B-site Pt in c-boron phosphide (on 1 of 27 sublattice sites) was studied in DFT (r2SCAN), where its a-axis length equals 4.571 Å, its average distance from the impurity site to the 4 nearest atoms equals 2.214 Å and its change in average atomic volume equals 2.317 %.
Within hybrid DFT (HSE06), CaBi2F8 in I4/mmm, No. 139 is found to have a calculated minimum direct band gap of 5.309 eV and an orientationally averaged effective hole mass (harmonic average) of 3.165 m_0.
Within BEEF-vdW, CoIn6 in P4/mmm, No. 123 is found to have a mean density of states in a window of roughly ±0.4 eV centred on EF of 0.593 states/eV per atom.
Within DFT (PBEsol), a (100)-oriented V5Mo surface in Cmmm, No. 65 (thickness t = 4.2 Å) is found to have a calculated VBM–CBM gap of 0.0 eV.
Y substituting for La in LaAuBi2 in P4/nmm (1 in 8) was studied in r2SCAN+SOC, where its mean density of states in a window of roughly ±0.4 eV centred on EF equals 0.349 states/eV per atom.
Within rVV10, HfTiPt2Se8 in C2, No. 5 is found to have a mean interlayer spacing ⟨d⟩ of 6.102 Å.
Within DFT-LDA, Al-site Zn in Pd2Au2Al in I4/mmm, No. 139 (on 1 of 5 sublattice sites) is found to have a mean density of states in a window of roughly ±0.4 eV centred on EF of 0.296 states/eV per atom.
EuIrAl4Si2 in P4/mmm was studied in DFT (PBEsol), where its a-axis length equals 4.169 Å and its c equals 8.179 Å. When it is measured, a = 4.194, c = 8.269 Å (single crystal, 295 K, single-crystal X-ray diffraction).